1. beryllium zinc telluride BeZn<sub>8</sub>Te<sub>9</sub> (R3m, rhombohedral), large pair separation: DFT (LDA) computed maximum bandgap in the neighbourhood of the Fermi energy 1.223 eV, computed energy gap between occupied and unoccupied states 1.223 eV
2. barium gallium oxide BaGa<sub>4</sub>O<sub>7</sub> (Pmn2<sub>1</sub>, orthorhombic), Ge-for-Ga substitution (site 2 of 2), 1/16 substitution: DFT-PBEsol computed maximum bandgap in the neighbourhood of the Fermi energy 2.634 eV, computed energy gap between occupied and unoccupied states 0.000 eV
3. Cd7HgS8 (P3m1), neutral S vacancy (site 8 of 8), 48-atom cell: DFT-HSE06 computed maximum bandgap in the neighbourhood of the Fermi energy 1.654 eV, computed energy gap between occupied and unoccupied states 1.654 eV
4. In<sub>2</sub>Al<sub>3</sub>BAs<sub>6</sub> (Cm, monoclinic), Ga-for-In substitution (site 2 of 2), 1/6 substitution: HISS computed maximum bandgap in the neighbourhood of the Fermi energy 1.443 eV, computed energy gap between occupied and unoccupied states 1.443 eV
5. cesium indium fluoride Cs<sub>2</sub>InF<sub>5</sub> (P4/mmm, tetragonal): DFT (LDA) computed maximum bandgap in the neighbourhood of the Fermi energy 4.923 eV, computed energy gap between occupied and unoccupied states 4.923 eV
6. KAlSiO<sub>4</sub> (I-4, tetragonal): DFT-r2SCAN computed maximum bandgap in the neighbourhood of the Fermi energy 5.333 eV, computed energy gap between occupied and unoccupied states 5.333 eV
7. Sn2PtSe6 (P-31m), neutral F interstitial, 27-atom cell: r2SCAN+rVV10 computed maximum bandgap in the neighbourhood of the Fermi energy 0.564 eV, computed energy gap between occupied and unoccupied states 0.000 eV
8. strontium tin oxide SrSnO<sub>3</sub> (Imma, orthorhombic), Se-for-Sn substitution, 1/6 substitution: HISS+SOC computed maximum bandgap in the neighbourhood of the Fermi energy 3.324 eV, computed energy gap between occupied and unoccupied states 3.324 eV; vs observed: undoped SrSnO3 (Pnma): optical gap = 4.1 eV (roughly, an indirect gap, at an unstated temperature)